DFT results

tetragonal ordered W0.5Mo0.5 (P42/mmc) by DFT-HSE06 -> calculated band gap 0.00 eV
hexagonal Ti4C2PSe (P-6m2) by TPSS (remark: doubtful: it includes the strain energy of another functional's geometry) -> formation energy -1.16 eV/atom
orthorhombic Rb2K3AgO2Te (Pmm2) by DFT-r2SCAN -> highest zone-centre vibration of the computed cell 535.1 cm⁻¹, energy of mixing from Rb5AgO2Te and K5AgO2Te in the P4/mmm structure 4.048 meV/atom
NiGe3Se2Te2 (Cm), on the lattice of SnGe3Se2Te2 by HISS (remark: doubtful) -> calculated band gap 0.32 eV
monoclinic Sc2Pt2Zn (C2/m) by DFT-HSE06 -> density of states within about 0.4 eV of the Fermi level 0.464 states/eV per atom, highest zone-centre vibration of the computed cell 270.3 cm⁻¹
monoclinic LuBiO4 (P2/c) by DFT-r2SCAN -> formation energy -2.18 eV/atom
tetragonal RuPdSi (P4/nmm) by HSE12s (remark: doubtful: it relaxed to a cell whose proportions differ from the given one's by over 8%) -> density of states within about 0.4 eV of the Fermi level 0.453 states/eV per atom
Ti2GaB6 (R-3m) by DFT-r2SCAN (remark: without LO-TO splitting) -> highest zone-center phonon 937 cm-1
cubic MnRu2Bi (Fm-3m), in the unit cell of MnRu2Sb by HISS -> magnetic moment 1.09 μB/atom
Sc2SnP (R-3m) by HISS -> volume 21.5 Å³/atom
B2 TiRu by PET-OMat-S (machine-learned potential) -> formation energy -0.75 eV/atom [measured: formation enthalpy -154 kJ/mol (calorimetry)]
B2AsSb (R3m), +3% uniaxial strain along [1-100] by DFT-r2SCAN -> volume 16.3 Å³/atom